Formula, Space group, Case, lab value, Functional, Remark, Result
MoSe4Ta, P-3m1, "(0001) biaxial strain, ε = +0.75%", -, PBE+D3(BJ), -, cell length a 3.379 Å; lattice parameter c 25.27 Å; ρ 7.879 g/cm3; average distance from each atom to its closest neighbor 2.567 Å; d_min(Se–first shell) 2.548 Å; d_max from Se to its first coordination shell 2.587 Å
Mn7O12Sn, R-3, -, -, r²SCAN, -, net magnetization 1.35 μB/atom
zinc-blende mercury telluride, -, -, volume 33.85 Å³/atom (diffraction), GGA-PBE, -, cell volume per atom 36.7 Å^3/atom
AsB2Sb, P-4m2, -, -, GGA-PBEsol, -, minimum optical phonon frequency ω_min at the Γ point (imaginary modes negative) 153.4 1/cm
In9Lu2Sc, P-3m1, "(11-20) biaxial strain, ε = -1.6%", -, GGA-PBE, -, calculated energy band gap 0.00 eV
CuS3Ta, Pnma, -, volume 19.80 Å³/atom (diffraction), GGA-PBEsol, -, cell volume per atom 19.1 Å^3/atom
HfN5Zr4, Immm, -, -, GGA-PBE, -, cell volume per atom 12.1 Å^3/atom
Li2CaGeO4 (lithium calcium germanate), I-42m, "(001) biaxial strain, ε = -1.5%", -, PW91, -, harmonic mean of the directional hole effective masses 1.826 m0; ΔE vs. the undeformed cell 2.077 meV atom⁻¹; average in-plane stress (σxx + σyy)/2 (tensile > 0) -1.904 GPa
BiPPbSn, R3m, -, -, revPBE, -, enthalpy of formation 0.22 eV atom⁻¹
AlAsInP, Pmm2, [100]–[001] shear strain: +3%, -, GGA-PBEsol, doubtful, low-frequency dielectric constant 13.2
FeMnW2, P4/mmm, -, -, LDA, doubtful, mean carrier speed at the Fermi energy 2.418 10⁵ m/s
Ga3N8Nb3, Pm, -, -, PET-MAD-S 1.6 (machine-learned potential), without LO-TO splitting, highest Γ-point phonon frequency 903 1/cm
Ga2InN3, P3m1, "(0001) biaxial strain, ε = +2%", -, GFN1-xTB (tight binding), -, cell volume per atom 14.7 Å^3/atom
orthorhombic NiGe, Pnma, "+2% biaxial strain in the (010) plane, other dimensions held", -, rev-vdW-DF2, -, D(E) averaged from about 0.2 eV below to about 0.2 eV above EF 0.353 states/eV per atom
TaSn2Se6, P-3m1, -, -, r2SCAN+rVV10, -, D(E) averaged from about 0.2 eV below to about 0.2 eV above EF 0.257 states/eV per atom
zinc-blende beryllium selenide, -, -, -, GGA-PBEsol, -, low-frequency dielectric constant 7.7
MgPb2Se2Te, P-3m1, [0001] axis strained uniaxially by +1.6%, -, GGA-PBEsol, doubtful: the gap is so narrow that the bands may be inverted, effective mass of electrons 0.20 m0
AsB8N6P, Pmm2, -, -, GFN1-xTB (tight binding), without LO-TO splitting, highest Γ-point phonon frequency 1636 1/cm
stannite-type Cu2GeTe4Zn, -, -, -, r²SCAN, -, minimum optical phonon frequency ω_min at the Γ point (imaginary modes negative) 55.30 1/cm
rhombohedral BaTiO3, R3m, -, volume 12.84 Å³/atom (diffraction), GGA-PBE, -, cell volume per atom 13.5 Å^3/atom
Al2GeO5, Pnma, -, -, rigid-ion Morse (force field), without LO-TO splitting, highest Γ-point phonon frequency 988 1/cm
InSbTe4, Cmmm, -, -, MACE-MPA-0 (machine-learned potential), -, enthalpy of formation 0.06 eV atom⁻¹
Sc3Ga2N5, C2/m, -, -, GGA-PBE, -, ρ 5.252 g/cm3; average distance from each atom to its closest neighbor 2.132 Å; cell length a 9.775 Å; unit-cell parameter b 4.481 Å; lattice parameter c 6.857 Å; conventional unit-cell parameter β 133.5 degrees
α-titanium, P6_3/mmc, -, volume 17.66 Å³/atom (diffraction), GGA-PBEsol, -, cell volume per atom 16.7 Å^3/atom